DFT results

According to rVV10, ZrSnS4 (space group Cm, no. 8) has a DOS near EF (about ±0.4 eV) of 0.181 states/eV per atom, a GH of 17.96 GPa, a VRH Young's modulus of 46.19 GPa and a Poisson's ratio (Hill) of 0.286.

According to LDA, FeIrGa (space group P-62m) has a calculated band gap of 0.00 eV.

According to LDA, the (11-20) surface of delafossite PdCoO2 (space group R-3m) (4.2 Å film) has an E_vac − EF of 4.75 eV. Experimentally, PdCoO2 (R-3m) has a work function of 7.8 eV (single crystal, (0001) face, scanning tunnelling microscopy).

At the PBEsol level, ScPtGaAl (space group Cmc21) shows an atomic volume of 16.8 Å^3/atom.

According to MS0, a neutral molybdenum vacancy (V_Mo) (site 2 of 2) in TiMo2Se2Te4 (space group P3m1, no. 156) (vs. pure elements, 36 atoms/cell) (remark: doubtful: it includes the strain energy of another functional's geometry) has a formation energy of 3.21 eV.

At the PBEsol level, the (001) face of FrSnTe3 (space group P-1, no. 2) (film thickness 7.1 Å) shows a surface energy per unit area of 0.18 J/m2.

According to mTASK, the (001) face of Ti2Nb (space group I4/mmm, no. 139) (film thickness 13.1 Å) has an E_vac − EF of 2.51 eV.

According to EV93, the (100) face of CaAuZn3 (space group I4mm, no. 107) (film thickness 6.1 Å) has a calculated band gap of 0.00 eV.